DFT results

Experimentally, LaB6 (Pm-3m) has a volume of 10.26 Å³/atom (diffraction). We ran r2SCAN meta-GGA on lanthanum hexaboride (LaB6) [Pm-3m] and found that its volume per atom is 10 Å3/atom.